Simulation summary

Crystal & Space group & Case & lab value & Method & Remark & Result \\
\hline
Sn₂Si₂CGe₃ & No. 35 & - & - & SevenNet-l3i5 (machine-learned potential) & - & Voigt–Reuss–Hill shear modulus 25.41 GPa; E_VRH 67.88 GPa; Hill-averaged Poisson ratio 0.336; Vickers hardness (empirical model) 3.837 GPa; longitudinal sound velocity vl (polycrystalline) 4.558 km/s; S-wave velocity of the polycrystalline material 2.267 km/s \\
TlAu₂CrF₆ & No. 225 & - & - & DFT (r2SCAN) & - & maximum local spin moment 2.850 Bohr magnetons \\
Mg₃Mn₂In & No. 227 & - & - & DFT-PBE & - & formation energy from the elements 0.13 eV per atom \\
Mo₂SSe₂Te & No. 6 & -1% [010] uniaxial strain & - & rev-vdW-DF2 & - & volume 21.0 Å^3/atom \\
half-Heusler TaFeSb & No. 216 & biaxially strained by +1% in the (001) plane, cell otherwise fixed & - & GLLB-SC & doubtful & conduction-band effective mass 0.38 m_e \\
MgZnO₂ & No. 123 & -1% [100] uniaxial strain & - & DFT (LDA) & - & volume 9.2 Å^3/atom \\
CeHfO₄ & No. 15 & - & - & SevenNet-0 (machine-learned potential) & - & formation energy from the elements -3.51 eV per atom \\
NaLaHfSnO₆ & No. 82 & +1.6% [110] uniaxial strain & - & DFT (r2SCAN) & - & length of lattice vector c 8.151 Å; calculated density 7.010 g/cm3; mean nearest-neighbor separation 2.149 Å; shortest La–X distance (X in the first shell) 2.469 Å; maximum first-shell La–neighbour separation r_max 2.472 Å; mean strain normal to the load axis -0.335 % \\
Ti2HfVSi8 & C222 & - & - & PET-MAD-S 1.6 (machine-learned potential) & - & Voigt–Reuss–Hill shear modulus 113.7 GPa; E_VRH 266.8 GPa; Hill-averaged Poisson ratio 0.173; longitudinal sound velocity vl (polycrystalline) 7.287 km/s; S-wave velocity of the polycrystalline material 4.582 km/s; θD^el 622.4 K \\
tin carbide (SnC) & No. 186 & - & - & DFT-PBEsol & - & conduction-band effective mass 0.08 m_e \\
Al₂PAs & No. 8 & - & - & PET-OMAD-S (machine-learned potential) & - & formation energy from the elements -0.50 eV per atom \\
CsCl-type AgLa & No. 221 & - & - & DFT-PBE & - & DOS near EF (about ±0.2 eV) 1.095 states/eV per atom; mean Fermi speed 4.436 10⁵ m/s; free-carrier plasma energy averaged over all directions 4.866 eV; orientation-averaged ρλ product 11.15 10⁻¹⁶ Ω m² \\
Ti₂WMoS₈ & No. 156 & - & - & GFN1-xTB (tight binding) & doubtful: it relaxed to a cell whose proportions differ from the given one's by over 8% & volume 17.1 Å^3/atom \\
ZrW2Mo & P2/m & - & - & PET-OMat-S (machine-learned potential) & - & Voigt–Reuss–Hill shear modulus 72.24 GPa; E_VRH 194.6 GPa; Hill-averaged Poisson ratio 0.347; longitudinal sound velocity vl (polycrystalline) 4.795 km/s; S-wave velocity of the polycrystalline material 2.321 km/s; θD^el 301.0 K \\
hcp cobalt & - & -1% [0001] uniaxial strain & unstrained Co (P63/mmc): volume = 11.07 Å³/atom (diffraction) & EAM (force field) & - & volume 11.1 Å^3/atom \\
MnGa4 & Im-3m & +3.6% biaxial strain in the (001) plane & MnGa4 (Im-3m): ordered moment = 0.8 μB (for Mn, at 1.5 K, by neutron powder diffraction, on a polycrystal) & DFT-PBE & - & DOS near EF (about ±0.4 eV) 0.360 states/eV per atom; maximum local spin moment 1.440 Bohr magnetons; strain energy 22.94 meV atom⁻¹; mean biaxial stress (tension positive) 5.558 GPa \\
GeSi₄C₅ & No. 160 & - & - & GFN1-xTB (tight binding) & - & hole conductivity effective mass (directional harmonic mean) 0.915 m_e \\
19H-silicon carbide & No. 156 & -1.2% equibiaxial strain in (0001) & - & DFT-PBE & - & strain energy 5.698 meV atom⁻¹; mean biaxial stress (tension positive) -7.328 GPa \\
molybdenum (Mo) & No. 229 & - & shear modulus = 122 GPa (bcc), Young's modulus = 317 GPa (bcc, 294 K), C11 = 460 GPa (bcc), C12 = 173 GPa (bcc), C44 = 109 GPa (bcc, single crystal, 300 K) & PET-OMAD-S (machine-learned potential) & - & Voigt–Reuss–Hill shear modulus 92.32 GPa; E_VRH 247.5 GPa; elastic stiffness coefficient c11 425.0 GPa; elastic stiffness coefficient c12 175.3 GPa; elastic stiffness coefficient c44 75.31 GPa \\
NbRu₄MoC₆ & No. 187 & - & - & DFT-PBE & - & volume 10.2 Å^3/atom \\
SnGeO₂ & No. 99 & - & - & DFT (LDA) & - & volume 14.9 Å^3/atom \\
CoAgSb₄ & No. 14 & - & - & DFT-PBE & - & DOS near EF (about ±0.4 eV) 0.535 states/eV per atom \\
GaAlSb₂ & No. 160 & biaxially strained by +1.5% in the (0001) plane, cell otherwise fixed & - & PET-MAD-S 1.6 (machine-learned potential) & - & lowest zone-centre optic mode frequency (negative when imaginary) 46.81 cm⁻¹ \\
vanadium disulfide (VS₂) & - & freestanding sheet, -0.75% uniaxial strain along the shortest lattice vector & - & DFT-PBEsol & - & DOS near EF (about ±0.2 eV) 0.568 states/eV per atom; spin polarisation in the vicinity of the Fermi level -9.58 %; maximum local spin moment 0.672 Bohr magnetons; strain energy 0.604 meV atom⁻¹; 2D uniaxial stress σ (positive in tension) -0.732 N/m \\
TaNbN & Cm & +0.8% uniaxial strain along [100] & - & DFT (r2SCAN) & - & maximum first-shell Ta–neighbour separation r_max 2.166 Å; mean strain normal to the load axis -0.222 % \\
Ga4TeSeS2 & - & sheet & - & PBE0@PBE & doubtful & electron affinity (EA) 3.52 eV \\
rock salt scandium nitride & No. 225 & -0.8% [110] uniaxial strain & - & DFT (LDA) & - & DOS near EF (about ±0.2 eV) 0.035 states/eV per atom; strain energy 0.923 meV atom⁻¹; axial stress under uniaxial loading (tensile positive) -3.442 GPa \\
Sn2ZrTiO6 & Pmm2 & +3% uniaxial strain along [010], other dimensions held & - & DFT (r2SCAN) & doubtful & conduction-band effective mass 0.55 m_e \\
InGaPSb & Pmm2 & - & - & DFT (LDA) & - & volume 26.2 Å^3/atom \\
In2AlAs2Sb & P3m1 & - & - & revPBE+D3(BJ) & - & volume 28.1 Å^3/atom \\
CsNaSnN₂ & No. 115 & - & - & PET-OMat-S (machine-learned potential) & - & volume 22.6 Å^3/atom \\
TiMo & Cmmm & - & - & SevenNet-0 (machine-learned potential) & - & formation energy from the elements -0.27 eV per atom \\